PbGeSTe [Cm]
functional: r²SCAN
theoretical direct band gap: 0.845 eV

In2Ga2BAs5 [I-4m2], +1.5% uniaxial strain along [110]
functional: r²SCAN
remark: doubtful: the gap is so narrow that the bands may be crossed or inverted
theoretical direct band gap: 0.098 eV

Ga3PAs2 [P3m1], +0.5% uniaxial strain along [0001]
functional: r²SCAN
theoretical direct band gap: 1.245 eV

MgGa2TiO6 [R3], on the lattice of MgAl2TiO6
functional: GGA-PBEsol
theoretical direct band gap: 3.656 eV

ZnAlBO4 [I-4], at 4 GPa
functional: DD-r²SCANH
theoretical direct band gap: 8.480 eV

BaZnPt2O6 [Amm2]
functional: HSE06
theoretical direct band gap: 2.551 eV

Al3As2Sb [I-4m2], at 2 GPa
functional: mTASK
theoretical direct band gap: 2.514 eV

BaSnWO6 [P312], on the lattice of SrSnWO6
functional: DD-RSH-CAM
theoretical direct band gap: 5.467 eV

LiAg3ZrSe4 [P-43m]
functional: HSE06
theoretical direct band gap: 2.645 eV
directionally averaged hole effective mass (harmonic mean): 0.621 m_0

Al3P2As [P3m1], at 2 GPa
functional: N12-SX
theoretical direct band gap: 3.395 eV

cubic CsCdCl3 [Pm-3m], +4.5% biaxial strain in the (001) plane
functional: PBEsol+D3
theoretical direct band gap: 2.082 eV
expt.: unstrained CsCdCl3 (P63/mmc): optical gap 4.75 eV (optical absorption)

K2SrSnTe4 [I-42m], -0.75% uniaxial strain along [100]
functional: HSE06
theoretical direct band gap: 1.716 eV

ordered Ga0.5Al0.5Se [Pnma], on the lattice of GaAlTe2
functional: DD-r²SCANH
remark: doubtful: a control may not isolate what it is meant to, or may not be quite as described
theoretical direct band gap: 2.674 eV

Pb2Hg4Se3S3 [P1]
functional: HSE06
theoretical direct band gap: 2.041 eV

Ba4N2HI [R-3m]
functional: WC
theoretical direct band gap: 1.151 eV

scheelite-type YVO4 [I41/a]
functional: PBE0-1/3+SOC
theoretical direct band gap: 6.215 eV
expt.: YVO4 (zircon, I41/amd): band gap 3.8 eV (single crystal, optical absorption and reflectance)

SnH4 [C2/c], at 2 GPa
functional: HSE06+D3
theoretical direct band gap: 5.783 eV

Rb2Te5 [C2/m]
functional: HSE06
theoretical direct band gap: 1.239 eV

Ag2RaSiS4 [I-42m]
functional: HSE06
theoretical direct band gap: 2.844 eV

ilmenite-type ZnSnO3 [R-3], +1.2% uniaxial strain along [0001]
functional: WC
theoretical direct band gap: 1.312 eV
expt.: unstrained ZnSnO3 (R-3): optical gap 3.7 eV (at an unstated temperature, by optical absorption)

zinc-blende GaN [F-43m], +2.4% biaxial strain in the (110) plane
functional: HSE12s
theoretical direct band gap: 2.783 eV
expt.: unstrained GaN (cubic, F-43m): band gap 3.23 eV (300 K)

Rb2LiBi [Cmcm]
functional: DSH
theoretical direct band gap: 1.424 eV

Cd4SeTe3 [Pm]
functional: HSE06
theoretical direct band gap: 1.301 eV

YScGe2O7 [C2]
functional: HSE06
theoretical direct band gap: 6.020 eV